{"compound": "Ga₄PAsSb₂", "space_group": "Cm", "method": "MACE-MPA-0 (machine-learned potential)", "elastic Debye temperature [K]": 274.6}
{"compound": "BiPd", "space_group": "Pm-3m", "method": "PET-MAD-S 1.6 (machine-learned potential)", "energy of formation [eV per atom]": -0.2}
{"compound": "MgZnO₂", "space_group": "P3m1", "system": "biaxial ε∥ = -1.5%, (0001) plane", "method": "PBEsol", "volume [Å³ per atom]": 12}
{"compound": "InGaAsSb", "space_group": "Pmm2", "system": "+1.2% [100] uniaxial strain", "method": "PET-OMAD-S (machine-learned potential)", "volume [Å³ per atom]": 29}
{"compound": "TaPO₅", "space_group": "C2/c", "system": "biaxial ε∥ = -2.4%, (100) plane", "method": "r²SCAN", "lattice constant a [Å]": 7.464, "lattice constant b [Å]": 7.201, "lattice constant c [Å]": 7.245, "density [g/cm³]": 5.713, "mean distance to the nearest neighbour [Å]": 1.632, "shortest distance from P to its first shell of neighbours [Å]": 1.517}
{"compound": "AuLi₃Se₂", "space_group": "Cmme", "method": "PET-OMat-S (machine-learned potential)", "lowest optical phonon at the zone centre (negative if imaginary) [cm⁻¹]": -125.3}
{"compound": "3C-carborundum", "system": "-1.5% [110] uniaxial strain", "method": "PBE", "density [g/cm³]": 3.205, "mean distance to the nearest neighbour [Å]": 1.884, "shortest distance from C to its first shell of neighbours [Å]": 1.884, "longest distance from C to its first shell of neighbours [Å]": 1.895, "mean transverse strain [%]": 0.215, "experiment": "unstrained SiC (3C, F-43m): density = 3.2 g/cm³ (300 K)"}
{"compound": "Al₂PAs", "space_group": "Cm", "method": "PET-OMat-S (machine-learned potential)", "remark": "without LO-TO splitting", "top optical phonon [cm⁻¹]": 415}
{"compound": "La₃YO₆", "space_group": "P3m1", "system": "-2% [1-100] uniaxial strain", "method": "PBE", "mean transverse strain [%]": 1.009}
{"compound": "Li₅ZrP₃", "space_group": "C2/c", "method": "LDA", "remark": "doubtful", "hole mass (harmonic mean over directions) [m_e]": 0.558}
{"compound": "SiGe", "space_group": "P-3m1", "method": "PBE", "bulk modulus [GPa]": 74}
{"compound": "hafnium disilicide", "space_group": "P6/mmm", "method": "MACE-MPA-0 (machine-learned potential)", "energy relative to the Fddd structure [meV/atom]": 314.6}
{"compound": "Zn2SeTe", "space_group": "P-4m2", "method": "PBEsol", "remark": "doubtful: it includes the strain energy of another functional's geometry", "energy relative to the R3m structure [meV/atom]": -4.83}
{"compound": "wurtzite InP", "space_group": "P63mc", "method": "PBEsol+D3(BJ)", "elastic constant C33 [GPa]": 134.3, "elastic constant C44 [GPa]": 25.99, "Poisson's ratio (Hill average)": 0.302, "Vickers hardness (empirical estimate) [GPa]": 4.770, "longitudinal speed of sound in a polycrystal [km/s]": 4.812, "transverse speed of sound in a polycrystal [km/s]": 2.562, "experiment": "InP (F-43m): longitudinal speed of sound = 5.13 km/s, transverse speed of sound = 3.1 km/s; InP (zinc blende, F-43m): microindentation hardness = 430 kgf/mm² (20 g load, PMT-3 microhardness tester); InP (zincblende, F-43m): Poisson's ratio = 0.369 (300 K, stress and strain within {111} plane; derived from measured elastic constants, ultrasonic wave velocity)"}
{"compound": "lanthanum orthoferrite", "space_group": "R-3c", "system": "in the ferromagnetic phase", "method": "MS2", "net moment [μB per atom]": 0.2, "experiment": "LaFeO3 (orthorhombic perovskite, Pnma): saturation moment per atom = 0.0088 μB (single crystal, in a saturating field, weak ferromagnetic moment of canted antiferromagnet, bulk)"}
{"compound": "TiPtCuAl₃", "space_group": "Amm2", "system": "external pressure of 6 GPa", "method": "r²SCAN", "lattice constant a [Å]": 3.855, "lattice constant b [Å]": 3.661, "lattice constant c [Å]": 11.85, "density [g/cm³]": 7.693, "mean distance to the nearest neighbour [Å]": 2.647, "shortest distance from Al to its first shell of neighbours [Å]": 2.625}
{"compound": "Y₂C₂N₄O", "space_group": "C2/c", "method": "MACE-MPA-0 (machine-learned potential)", "lowest optical phonon at the zone centre (negative if imaginary) [cm⁻¹]": 96.34}
{"compound": "SrNb2O6", "space_group": "P4/mmm", "system": "+2.25% biaxial strain in the (001) plane, other dimensions held", "method": "PBEsol", "calculated band gap [eV]": 1.4, "experiment": "unstrained SrNb2O6 (P21/c): band gap = 4.18 eV (powder, UV-vis diffuse reflectance absorption edge)"}
{"compound": "calcium titanosilicate", "space_group": "C2/c", "system": "biaxial ε∥ = +3%, (100) plane", "method": "LDA", "energy relative to the unstrained cell [meV/atom]": 21.74, "mean in-plane stress, positive in tension [GPa]": 9.847}
{"compound": "calcite-type manganese(II) carbonate", "system": "biaxial ε∥ = -0.5%, (10-10) plane", "method": "r²SCAN", "net moment [μB per atom]": 0.0}
{"compound": "Y₆ScAlN₈", "space_group": "P2/m", "method": "LAK", "remark": "doubtful: it includes the strain energy of another functional's geometry", "energy of formation [eV per atom]": -1.7}
{"compound": "InNb₂AsS₄", "space_group": "P-3m1", "method": "PET-OMat-S (machine-learned potential)", "energy of formation [eV per atom]": -0.8}
{"compound": "Ag₂Li₃Cl₄Br", "space_group": "R3m", "method": "PBE", "volume [Å³ per atom]": 24}
{"compound": "W₂TeO₉", "space_group": "Cmmm", "system": "[100]–[001] shear strain: +4.5%", "method": "PET-OMat-S (machine-learned potential)", "energy relative to the unstrained cell [meV/atom]": 5.812, "shear stress [GPa]": 2.686}
{"compound": "TiSn₂S₄Se₂", "space_group": "P-3m1", "system": "biaxial ε∥ = +1.6%, (0001) plane", "method": "PBEsol", "calculated smallest direct gap [eV]": 0.259}
{"compound": "Ga₃PAs₂", "space_group": "Cm", "system": "+1% [010] uniaxial strain", "method": "PBE", "remark": "without LO-TO splitting", "top optical phonon [cm⁻¹]": 336}
{"compound": "r-TiAl₂", "system": "external pressure of 4 GPa", "method": "EAM (force field)", "volume [Å³ per atom]": 16, "experiment": "TiAl2 (Cmmm) at ambient pressure: volume = 16.09 Å³/atom (diffraction)"}
{"compound": "Nb₅P₆", "space_group": "P6₃/mcm", "method": "PET-OMat-S (machine-learned potential)", "lowest optical phonon at the zone centre (negative if imaginary) [cm⁻¹]": -55.77}
{"compound": "cubic RbCdCl3", "space_group": "Pm-3m", "method": "PBE", "density [g/cm³]": 3.454, "mean distance to the nearest neighbour [Å]": 2.853, "lattice constant a [Å]": 5.269, "mean distance from the Rb site to its 12 nearest neighbours [Å]": 3.726}
{"compound": "Ga₇AlP₈", "space_group": "P-4m2", "system": "constrained to the Ga₇AlAs₈ lattice", "method": "PBEsol", "calculated band gap [eV]": 1.0}
{"compound": "LuTaN₂F₂", "space_group": "P-4m2", "method": "rev-vdW-DF2", "calculated band gap [eV]": 2.2}
{"compound": "γ-titanium monohydride", "space_group": "P4₂/mmc", "system": "biaxial ε∥ = -2.4%, (001) plane", "method": "r²SCAN", "volume [Å³ per atom]": 10}